Computed values

1. PbHfO3 in R3c, compare: mixture: DFT (LDA) volume in LDA 13.58 Å³ per atom, formation energy in LDA -2.815 eV per atom; vs observed: PbHfO3 (Pbam): volume 13.97 Å³/atom (diffraction)
2. AuTeBr8 in P-1, compare: elements: DFT (LDA) volume in LDA 29.74 Å³ per atom, formation energy in LDA -0.201 eV per atom; vs observed: volume 33.77 Å³/atom (diffraction)
3. SrTa2O6 in P4/mmm, compare: structure: DFT (LDA) volume in LDA 13.33 Å³ per atom, formation energy in LDA -3.344 eV per atom; vs observed: SrTa2O6 (Pnma): volume 13.12 Å³/atom (diffraction)
4. Na3ThCl7 in P6_3mc, compare: mixture: DFT (LDA) volume in LDA 23.53 Å³ per atom, formation energy in LDA -2.142 eV per atom
5. TlPb2CmTe4 in I4/mmm, compare: mixture: DFT (LDA) volume in LDA 32.22 Å³ per atom, formation energy in LDA -0.581 eV per atom, largest moment on an atom in LDA 6.64 μB
6. Li2Fe4S7 in P1, compare: mixture: DFT (LDA) volume in LDA 15.13 Å³ per atom, formation energy in LDA -0.535 eV per atom, largest moment on an atom in LDA 0.00 μB
7. La2SbAs in R-3m, compare: mixture: DFT (LDA) volume in LDA 30.22 Å³ per atom, formation energy in LDA -1.385 eV per atom
8. Ru8B7P in Amm2, compare: mixture: DFT (LDA) volume in LDA 10.16 Å³ per atom, formation energy in LDA -0.354 eV per atom
9. ZrPd2Zn in Fm-3m, compare: structure: DFT (LDA) volume in LDA 15.52 Å³ per atom, formation energy in LDA -0.665 eV per atom
10. Ra(N3)2 in C2/c, compare: mixture: DFT (LDA) volume in LDA 16.54 Å³ per atom, formation energy in LDA -0.386 eV per atom
11. Li5Ga2 in R-3m, compare: mixture: DFT (LDA) volume in LDA 14.41 Å³ per atom, formation energy in LDA -0.298 eV per atom
12. Ta2NiSi2 in Immm, compare: mixture: DFT (LDA) volume in LDA 13.53 Å³ per atom, formation energy in LDA -0.725 eV per atom
13. beta-Li3BN2, compare: elements: DFT (LDA) volume in LDA 8.75 Å³ per atom, formation energy in LDA -1.025 eV per atom; vs observed: Li3BN2 (P42/mnm): volume 9.45 Å³/atom (diffraction); Li3BN2 (phase not stated): formation enthalpy -534.5 kJ/mol (298 K, oxide melt solution calorimetry)
14. Ra2GdBiO6 in Fm-3m, compare: elements: DFT (LDA) volume in LDA 15.95 Å³ per atom, formation energy in LDA -2.679 eV per atom, largest moment on an atom in LDA 6.72 μB
15. Li3PO2F4 in Ama2, compare: mixture: DFT (LDA) volume in LDA 11.36 Å³ per atom, formation energy in LDA -2.852 eV per atom
16. LiAlC in Pnma, compare: mixture: DFT (LDA) volume in LDA 9.65 Å³ per atom, formation energy in LDA -0.213 eV per atom
17. La(CN2)I in P2_1/m, compare: mixture: DFT (LDA) volume in LDA 18.54 Å³ per atom, formation energy in LDA -1.104 eV per atom
18. Ta3WC3 in R3m, compare: mixture: DFT (LDA) volume in LDA 11.63 Å³ per atom, formation energy in LDA -0.568 eV per atom
19. Co4ZnAl3 in Im-3m, compare: mixture: DFT (LDA) volume in LDA 10.89 Å³ per atom, formation energy in LDA -0.529 eV per atom
20. Sr(OH)F·H2O in Pmc2_1, compare: mixture: DFT (LDA) volume in LDA 9.25 Å³ per atom, formation energy in LDA -2.201 eV per atom
21. Sr2LuSbO6 in Fm-3m, compare: structure: DFT (LDA) volume in LDA 13.46 Å³ per atom, formation energy in LDA -2.989 eV per atom
22. Ta3ReS6 in P6322, compare: mixture: DFT (LDA) volume in LDA 16.46 Å³ per atom, formation energy in LDA -1.088 eV per atom
23. LiBO2 in I-42d, compare: mixture: DFT (LDA) volume in LDA 6.90 Å³ per atom, formation energy in LDA -2.728 eV per atom; vs observed: LiBO2 (P21/c): volume 9.26 Å³/atom (diffraction), formation enthalpy -1017.9 kJ/mol, or -2.6375 eV/atom
24. cubic CaZrF6 in Fm-3m, compare: mixture: DFT (LDA) volume in LDA 18.49 Å³ per atom, formation energy in LDA -4.028 eV per atom
25. Tl2Cu2SnS4 in Ibam, compare: mixture: DFT (LDA) volume in LDA 21.00 Å³ per atom, formation energy in LDA -0.311 eV per atom; vs observed: volume 22.58 Å³/atom (175 K, diffraction)
26. Pa2Ru2Sn in P4/mbm, compare: mixture: DFT (LDA) volume in LDA 19.71 Å³ per atom, formation energy in LDA -0.551 eV per atom
27. C15 LaPt2 in Fd-3m, compare: elements: DFT (LDA) volume in LDA 18.98 Å³ per atom, formation energy in LDA -1.090 eV per atom; vs observed: volume 19.58 Å³/atom (diffraction)
28. TlBCl4 in P-1, compare: structure: DFT (LDA) volume in LDA 24.39 Å³ per atom, formation energy in LDA -1.056 eV per atom
29. CrB3P5 in P3m1, compare: mixture: DFT (LDA) volume in LDA 12.14 Å³ per atom, formation energy in LDA -0.440 eV per atom
30. CaPt(CN)2 in Amm2, compare: mixture: DFT (LDA) volume in LDA 15.96 Å³ per atom, formation energy in LDA -0.368 eV per atom